First-principles data

Calculations on rhombohedral Ca3SiO5 (uniaxial [0001] strain of -0.5%) with M06-2X yield a theoretical band gap of 7.06 eV.

Calculations on Li2CdPbO4 [I-42m] with r²SCAN+D3(BJ) yield a theoretical band gap of 1.27 eV.

Calculations on cubic NbTa3Rb4O12 [Im-3m] (in the unit cell of K4Ta3NbO12) with HISS yield a theoretical band gap of 4.04 eV.

Calculations on tetragonal AuNb [P4/mmm] with HISS yield a theoretical band gap of 0.00 eV.

With GFN1-xTB (tight binding), we obtain for PtS [P42/mmc] (-0.8% biaxial strain in the (110) plane) (remark: doubtful: it relaxed to a cell whose proportions differ from the given one's by over 8%) a theoretical band gap of 0.00 eV. Experimentally, unstrained PtS (P42/mmc) has an optical gap of 1.4 eV (at an unstated temperature, by diffuse reflectance).

With HSE06 hybrid DFT, we obtain for hexagonal Zn5Mg [P-62m] a theoretical band gap of 0.00 eV. In experiments on Zn5Mg (phase not stated), the band gap is 0 eV (metallic, no gap).

With r2SCAN meta-GGA, we obtain for orthorhombic TlCo3Mn2 [Cmmm] (in the unit cell of Mn2Co3Al) a theoretical band gap of 0.00 eV.

With HSE06 hybrid DFT, we obtain for HfZrSiP [R3m] a theoretical band gap of 0.00 eV.

With vdW-DF-cx, we obtain for trigonal Ga3InSb4 [P3m1] a theoretical band gap of 0.00 eV. Experiment gives Ga0.75In0.25Sb (alloy, F-43m) a band gap of 0.5 eV (polycrystal, 300 K, electrical and optical).

With r2SCAN meta-GGA, we obtain for monoclinic Ca3PBrI2 [Pm] (in the unit cell of Cd3PBrI2) a theoretical band gap of 2.50 eV.

With DFT (PBEsol), we obtain for Cs2KCuF6 [Fm-3m] (-2.4% biaxial strain in the (111) plane) a theoretical band gap of 1.12 eV.

With rVV10, we obtain for trigonal Ti2HfTe6 [P-31m] (biaxial ε∥ = -2%, (0001) plane) a theoretical band gap of 0.00 eV.

With DFT-LDA, we obtain for rhombohedral CdSb2PbO6 [R3] a theoretical band gap of 1.24 eV.

With DFT (PBEsol), we obtain for CsNa2LaCl6 [R3] (on the lattice of CsNa2YCl6) a theoretical band gap of 4.54 eV.

With TPSS, we obtain for Au2HgSiSSe3 [Cm] (on the lattice of Ag2HgSiSSe3) a theoretical band gap of 0.42 eV.

With DFT-LDA, we obtain for orthorhombic PbAsO2I [Cmcm] a theoretical band gap of 1.73 eV.